Calculated properties

formula	space group	functional	result	measured
monoclinic rubidium chloride (RbCl5)	#8	HSE	computed least direct gap 3.64 eV	-
KZn2(BO3)Br2	R32	HSE	computed least direct gap 5.41 eV	optical gap 5.93 eV (UV absorption)
GeSO4	Pnma	HSE	computed least direct gap 6.11 eV	-
tetragonal Bi2TeO4Br2	#139	HSE	computed least direct gap 2.82 eV	-
monoclinic Cs2MoO2S2	#15	HSE	computed least direct gap 3.26 eV	-
monoclinic GeBrF5	#15	r2SCAN+rVV10	computed least direct gap 1.92 eV	-
tetragonal intermetallic CeThPt2Sn2	#115	HSE	computed least direct gap 0.81 eV	-
tetragonal KAgCl2 (potassium dichloroargentate)	#123	HSE	computed least direct gap 3.02 eV	-
orthorhombic CeCl2F6	#71	HSE	computed least direct gap 2.08 eV	-
tetragonal sodium actinium oxide (NaAcO2)	#141	HSE	computed least direct gap 3.53 eV; density 6.44 g/cm³	-
ZrRuTe	F-43m	HSE	computed least direct gap 1.75 eV	-
scheelite-type lutetium arsenate	-	PBE0	computed least direct gap 6.68 eV; density 7.72 g/cm³	-
SrThO2Te	Cmcm	HSE	computed least direct gap 2.89 eV; density 7.21 g/cm³	-
rhombohedral LiAlS2 (lithium aluminum disulfide)	#166	HSE	computed least direct gap 4.06 eV	-
rhombohedral sodium osmium aluminum hydride (NaOsAlH6)	#146	r²SCAN	computed least direct gap 3.26 eV	-
NbAuZn	F-43m	HSE	computed least direct gap 0.17 eV; density 10.47 g/cm³	-